| formula | space group | system | theory | remark | result | experiment |
|---|---|---|---|---|---|---|
| ScNiPdIn intermetallic | F-43m, cubic | - | HSE06 hybrid DFT | - | calculated band gap 0.00 eV | - |
| Nb4SiC2P | P-6m2 | - | BEEF-vdW | - | ΔH_f -0.70 eV/atom | - |
| magnesium cadmium oxide Mg3Cd2O5 | C2/m, monoclinic | - | r²SCAN+D3(BJ)-ATM | - | calculated E_g (direct) 2.433 eV | - |
| Cu3Au-type Pt3Zn | - | on the lattice of MnPt3 | DFT (PBEsol) | - | calculated band gap 0.00 eV | - |
| yttrium silver oxide YAgO2 | C2/m, monoclinic | - | DFT (PBEsol) | doubtful: it relaxed to a cell whose proportions differ from the given one's by over 8% | electron effective mass 0.60 mₑ | - |
| PSeTa | Immm, orthorhombic | - | DFT (PBEsol) | without LO-TO splitting | top zone-centre optical mode 370 1/cm | - |
| tantalum selenide Ta2Se | P4/nmm, tetragonal | +0.8% uniaxial strain along [100] | rVV10 | - | mean atomic volume 19.8 Å³/atom | unstrained Ta2Se (P4/nmm): volume = 18.67 Å³/atom (diffraction) |
| calcium metatantalate | C2/m, monoclinic | - | r²SCAN+D3(BJ)-ATM | - | mean atomic volume 13.6 Å³/atom | CaTa2O6 (Pnma): volume = 12.41 Å³/atom (diffraction) |
| Na2MgSiSe4 | I-42m | - | vdW-DF2 | - | mean atomic volume 25.5 Å³/atom | - |
| Cs2GeH6Si | Pm, monoclinic | - | mBJ | - | electron effective mass 0.89 mₑ | - |
| Mg4RhAu intermetallic | P4/mmm, tetragonal | - | DFT (PBEsol) | - | elastic constant C33 67.58 GPa; elastic constant C44 64.51 GPa; direction-averaged ω_p 5.418 eV; in-plane Drude plasma frequency 5.525 eV; Drude plasma energy ħω_p along the c axis 5.196 eV; directionally averaged resistivity–mean free path product 15.54 10⁻¹⁶ Ω m² | - |
| Ag2Cl6Te | R-3, rhombohedral | - | TM | doubtful: it includes the strain energy of another functional's geometry | ΔH_f -0.59 eV/atom | - |
| Ge2Mg2NP3 | C2, monoclinic | - | HSE06 hybrid DFT | doubtful: it includes the strain energy of another functional's geometry | mixing enthalpy with respect to I-42d MgGeP2 and I-42d MgGeN2 82.27 meV per atom | - |
| Hf2Nb5 intermetallic | R-3m, rhombohedral | - | DFT (PBEsol) | - | elastic constant C33 195.7 GPa; elastic constant C44 39.34 GPa; isotropic Poisson ratio (VRH) 0.397; longitudinal sound velocity v_l (polycrystalline) 4.352 km s⁻¹; transverse wave speed c_T in a polycrystalline solid 1.796 km s⁻¹; Debye temperature (elastic) 228.8 K | - |
| sodium cesium niobium oxide Na2CsNbO4 | I-42m, tetragonal | -3% biaxial strain in the (001) plane | r²SCAN+D3(BJ) | - | mean atomic volume 17.1 Å³/atom | - |
| As2B2GaSb | P3m1, trigonal | - | r2SCAN meta-GGA | - | ρ 5.541 g/cm^3; avg. NN distance r_NN 2.149 Å; unit cell dimension a 3.700 Å; lattice parameter c 9.174 Å; average B-site bond length (4 nearest neighbors) 2.207 Å | - |